With MACE-MPA-0 (machine-learned potential), we obtain for InGa5As6 (space group #8) a formation energy of -0.3 eV/atom.
Calculations on Sr6Ru2ZnO12 (space group #12) ((001) biaxial strain, ε = -2.4%) with DFT-PBEsol yield a longest distance from Sr to its first shell of neighbours of 2.810 Å and a strain normal to the (001) plane of 1.988 %.
With DFT-PBE, we obtain for CoPdNi2Ge4 (space group #6) a volume of 14 Å³/atom.
With DFT-PBEsol, we obtain for α-quartz GeO2 (ε_[1-100] = -1.5%, uniaxial) a lattice constant a of 4.937 Å, a lattice constant c of 5.705 Å, a density of 4.287 g/cm³, a mean distance to the nearest neighbour of 1.752 Å, a shortest distance from Ge to its first shell of neighbours of 1.751 Å and a longest distance from Ge to its first shell of neighbours of 1.758 Å. Measurements on unstrained GeO2 (alpha-quartz type, P3221) find a = 4.987, c = 5.652 Å (300 K, diffraction). Measurements on unstrained GeO2 (hexagonal, α-quartz type, P3121) find a density of 4.228 g/cm³.
With DFT-PBEsol, we obtain for GeSiO4 (space group C2221) (+1% uniaxial strain along [001]) a lattice constant a of 7.037 Å, a lattice constant b of 7.041 Å, a lattice constant c of 7.067 Å, a density of 3.124 g/cm³, a mean distance to the nearest neighbour of 1.660 Å and a shortest distance from Ge to its first shell of neighbours of 1.759 Å.
With PBE+D3(BJ), we obtain for TaWS2Se2 (space group P3m1) (+1% biaxial strain in the (0001) plane) a density of states within about 0.4 eV of the Fermi level of 0.342 states/eV per atom, an energy relative to the unstrained cell of 2.797 meV/atom and a mean in-plane stress, positive in tension of 2.417 GPa.
Calculations on K4ZnBiAs (space group #160) with PET-OMAD-S (machine-learned potential) yield an elastic constant C44 of 0.79 GPa.
Calculations on InGaAsBi (space group #160) with r2SCAN+SOC yield a bulk modulus of 47 GPa.